Simulation summary

At the DFT (PBEsol) level, the silver barium rhenium oxide AgBa$_{2}$ReO$_{6}$ [Fm$\bar{3}$m, #225] (remark: without LO-TO splitting) shows a highest-frequency Γ mode without LO–TO splitting of 813 cm^-1.
According to DFT (PBEsol), the Ir-Rh compound IrRh$_{2}$ [I4/mmm, #139] has a ρ(300 K) of 5.1 uOhm cm.
According to DFT (r2SCAN), Hg2BeSSe2 [P3m1] has an E$_{f}$ of -0.37 eV/atom.
According to hybrid DFT (HSE06), the V-W-Ru compound V$_{4}$WRu [Cmmm, #65] has an elastic-constant Debye temperature T$_{D}$ of 474.7 K.
At the PET-OMat-S (machine-learned potential) level, NiSiP$_{2}$ [P$\bar{4}$m2, #115] shows an E$_{f}$ of -0.27 eV/atom.
According to PET-OMAD-S (machine-learned potential), Pb$_{2}$Cd$_{3}$STe$_{4}$ [R3m, #160] has an E$_{f}$ of -0.30 eV/atom.
According to TASK, the tin iodide SnI$_{4}$ [P$\bar{4}$3m, #215] has a calculated VBM–CBM gap of 2.44 eV. In experiments on SnI4 (Pa-3), the optical gap is 2.6 eV (film, UV-vis absorption).
According to PET-OMAD-S (machine-learned potential), B2 ScRu [Pm$\bar{3}$m, #221] has a G$_{H}$ of 48.82 GPa, an aggregate Young's modulus Y (VRH) of 131.3 GPa, a Γ-point frequency of the computational cell's topmost phonon branch of 247.7 cm^-1, a Poisson's ratio ν$_{H}$ in the Hill approximation of 0.345, a polycrystalline longitudinal elastic wave velocity v$_{l}$ of 5.188 km/s and a transverse wave speed c$_{T}$ in a polycrystalline solid of 2.525 km/s. Experiment gives ScRu (Pm-3m) a Young's modulus of 155 GPa (B2).
According to DFT-LDA, Heusler FeCo$_{2}$Ge [Fm$\bar{3}$m, #225] (+1.2% uniaxial deformation along [110]) has a calculated VBM–CBM gap of 0.00 eV.
According to HSE12s, the Fe-Al compound Fe$_{3}$Al [Fm$\bar{3}$m, #225] ((001) biaxial strain, ε$_{∥}$ = +2%, ε$_{⊥}$ = 0) (remark: doubtful: the cells may be in different spin or electronic states, so their differences needn't come from the stated change) has a net magnetic moment μ of 2.27 Bohr magnetons per atom. When unstrained Fe3Al (Fm-3m) is measured, the saturation moment per atom is 1.3 μB.
At the rVV10 level, the Y-Cu-Al compound Y$_{2}$CuAl$_{3}$ [Cm, #8] shows a DOS near E$_{F}$ (about ±0.2 eV) of 0.668 states/eV per atom.
At the PBE0@PBE level, vacancy-ordered double perovskite Rb$_{2}$SnBr$_{6}$ shows a calculated VBM–CBM gap of 3.05 eV.
According to SevenNet-0 (machine-learned potential), GaAl4Sb3As2 [R3m] has a min. optical phonon freq. at Γ (imag. as negative) of 35.32 cm^-1.
According to vdW-DF3-opt1, RhGeO$_{4}$ [Cmmm, #65] has a calculated VBM–CBM gap of 0.00 eV.
According to MACE-MPA-0 (machine-learned potential), the Hf-Nb-Rh-Zn compound Hf$_{2}$NbRh$_{6}$Zn$_{3}$ [Immm, #71] (-2.25% uniaxial deformation along [010]) (remark: without LO-TO splitting) has a highest-frequency Γ mode without LO–TO splitting of 206 cm^-1.
At the DFT (r2SCAN) level, In3GaAlN5 [R3m] (+3% biaxial strain in the (10-10) plane) (remark: without LO-TO splitting) shows a highest-frequency Γ mode without LO–TO splitting of 735 cm^-1.
At the vdW-DF-cx level, the tin lead silicide Sn$_{2}$Pb$_{3}$Si$_{3}$ [Cmm2, #35] ((001) in-plane biaxial strain of +1%) shows a DOS near E$_{F}$ (about ±0.2 eV) of 0.165 states/eV per atom, a strain-induced change in total energy of 1.024 meV per atom and an average in-plane normal stress (+ tensile, − compressive) of 0.553 GPa.
According to DFT (PBEsol), scheelite-type YAsO$_{4}$ has a calculated minimum vertical band gap of 3.773 eV.
At the PET-OMat-S (machine-learned potential) level, the lithium tin oxide Li$_{2}$SnO$_{3}$ [Cmmm, #65] (+1.2% uniaxial deformation along [100]) shows a mean atomic volume of 10.8 Å3/atom.
According to DFT (PBEsol), the Zn-In compound Zn$_{3}$In [P6$_{3}$/mmc, #194] has a DOS near E$_{F}$ (about ±0.2 eV) of 0.348 states/eV per atom.
According to PET-OMat-S (machine-learned potential), wurtzite BP [P63mc] has a min. optical phonon freq. at Γ (imag. as negative) of 212.7 cm^-1.
At the r2SCAN+rVV10+SOC level, FrCsAgScCl$_{6}$ [F$\bar{4}$3m, #216] shows a harmonic mean of the directional hole effective masses of 0.961 m_0.
At the DFT (r2SCAN) level, BaTl2S2Se2 [Cccm] shows a min. optical phonon freq. at Γ (imag. as negative) of 28.85 cm^-1, a relative permittivity ε$_{r}$ (electronic contribution, averaged over directions) of 6.631 and a directionally averaged long-wavelength refractive index of 2.575.
According to DFT (PBEsol), the magnesium zinc cadmium sulfide Mg$_{2}$ZnCd$_{2}$S$_{5}$ [Imm2, #44] has a bulk elastic modulus of 63 GPa.
At the PET-OMat-S (machine-learned potential) level, the yttrium aluminum chromium nitride Y$_{6}$Al$_{2}$CrN$_{3}$ [C2/m, #12] (remark: not the ground state) shows an E$_{f}$ of -0.81 eV/atom.
At the hybrid DFT (HSE06) level, NbW3Ru2C3 [P3m1] shows a calculated VBM–CBM gap of 0.00 eV.
At the r2SCAN+D3(BJ) level, the hafnium titanium oxide HfTiO$_{6}$ [Pm, #6] shows a mean atomic volume of 10.7 Å3/atom.
According to MS2, Cs$_{2}$CaClI$_{3}$ [Immm, #71] (remark: doubtful: it includes the strain energy of another functional's geometry) has an E$_{f}$ of -1.97 eV/atom.
At the DFT (PBEsol) level, CsNa2Bi [Pmmn] (-1.5% uniaxial strain along [010], other dimensions held) shows a DOS near E$_{F}$ (about ±0.2 eV) of 0.139 states/eV per atom, a strain-induced change in total energy of 0.546 meV per atom and a σ (uniaxial, tension positive) of -0.301 GPa.
At the DFT (r2SCAN) level, the yttrium gallium aluminum nitride YGaAl$_{2}$N$_{4}$ [Pmm2, #25] (with the lattice vectors of ScGaAl$_{2}$N$_{4}$) shows a min. optical phonon freq. at Γ (imag. as negative) of 123.0 cm^-1, a relative permittivity ε$_{r}$ (electronic contribution, averaged over directions) of 5.329 and a directionally averaged long-wavelength refractive index of 2.308.
According to hybrid DFT (HSE06), LiClF$_{2}$ [P6$_{3}$/mmc, #194] has an E$_{f}$ of -1.62 eV/atom.
At the hybrid DFT (HSE06) level, the Pt-Sn compound Pt$_{5}$Sn$_{2}$ [P4/mmm, #123] shows a calculated VBM–CBM gap of 0.00 eV.